| compound | space group | system | functional | calculated minimum direct band gap [eV] | experiment |
|---|---|---|---|---|---|
| monoclinic GeSi2O6 | C2, #5 | -4.5% biaxial strain in the (001) plane, other dimensions held | HSE06@PBE | 6.956 | - |
| diamond (carbon) | - | +5.4% shear strain between [110] and [001] | SCC-DFTB (tight binding) | 6.006 | unstrained C (diamond, Fd-3m): smallest direct gap = 7.35 eV |
| trigonal WMo3Se2Te6 | P3m1, #156 | - | HSE06 | 1.332 | - |
| tetragonal lead titanium oxide | - | -1.5% biaxial strain in the (100) plane | PBE0 | 4.129 | - |
| rhombohedral Ge2SiN4 | R3m, #160 | +1.5% biaxial strain in the (0001) plane, other dimensions held | PBE0@PBE | 3.678 | - |
| γ-indium(II) selenide | R3m, #160 | at 1.5 GPa | PBEsol+D3 | 0.375 | InSe (rhombohedral, R3m) at ambient pressure: smallest direct gap = 1.35 eV |
| As4Se4BrClI2 | - | sheet, +2.25% uniaxial strain along a shortest lattice vector, other dimensions held | PBEsol | 1.320 | - |
| ScLuTa2O8 | P2 | - | HSE06 | 5.783 | - |
| SiGe | R-3m | -1% uniaxial strain along [11-20] | HSE03 | 1.308 | - |
| orthorhombic GeZr2O6 | C222, #21 | - | GW (G₀W₀@PBEsol) | 6.718 | - |
| tetragonal SrAu2Se4 | I41/a, #88 | - | revTPSS | 0.525 | - |
| orthorhombic Cd4HgSe2Te3 | Imm2, #44 | +0.5% biaxial strain in the (100) plane | r2SCAN | 0.497 | - |
| zinc-blende GaAs | F-43m | - | HSE06@PBE | 1.242 | band gap = 1.43 eV (zincblende) |
| monoclinic AgAsO3 | C2/c, #15 | +5.4% shear strain between [100] and [010] | rVV10 | 0.815 | - |
| cubic Sr2TiSnO6 | Fm-3m, #225 | on the lattice of Sr2ZrSnO6 | PBEsol | 2.686 | - |
| sphalerite zinc telluride | - | +2.4% biaxial strain in the (001) plane | MS2 | 1.393 | unstrained ZnTe (cubic, F-43m): band gap = 2.26 eV (300 K) |
| antimony(III) sulfide (Sb2S3) | - | atomically thin sheet, +1% biaxial strain in its plane | HSE06 | 2.082 | - |
| tetragonal CaSnZr2O6 | P4/mmm, #123 | - | PBEsol | 2.667 | - |
| rhombohedral ordered Mg0.5Cd0.5Te | R3m, #160 | - | HSE06 | 1.963 | - |
| cubic K2Sn2O3 | I213, #199 | - | r2SCAN+D3(BJ) | 1.445 | - |
| trigonal Y3GaN4 | P3m1, #156 | - | PBE | 1.270 | - |
| ZnSnI4 | - | atomically thin sheet | HSE06 | 2.539 | - |
| In2Al5AsSb4P2 | Cm | - | r2SCAN | 1.000 | - |
| rhombohedral LiNbWO6 | R3, #146 | - | PBE0@PBE | 5.285 | - |
| 2H-lead diiodide | - | -2.25% biaxial strain in the (0001) plane, other dimensions held | r2SCAN+D3(BJ) | 2.605 | unstrained PbI2 (P-3m1): band gap = 2.6 eV (300 K) |
| trigonal yttrium(III) iodide (YI3) | P-31m, #162 | - | HSE06 | 3.720 | - |
| MgZnO2 | P3m1 | -1.6% uniaxial strain along [0001] | HSE06@PBE | 3.501 | MgZnO2 (alloy, P63mc): band gap = 4.5 eV (film) |
| rhombohedral ordered In0.5Ga0.5P | R3m, #160 | on the lattice of InGaAs2 | HSEsol | 0.846 | unstrained In0.5Ga0.5P (CuPt-ordered, R3m): band gap = 1.85 eV (298 K, ordered alloy, smallest gap observed) |
| orthorhombic ordered Ge0.5Sn0.5O2 | Pmn21, #31 | - | HSE06@PBE | 2.789 | - |
| monoclinic YSc3GaN5 | Cm, #8 | - | rSCAN | 1.593 | - |
| reidite (zirconium orthosilicate) | - | -1% biaxial strain in the (100) plane | r2SCAN | 4.873 | - |
| AlB5N6 | P-62m | - | HSE06@PBE | 5.235 | - |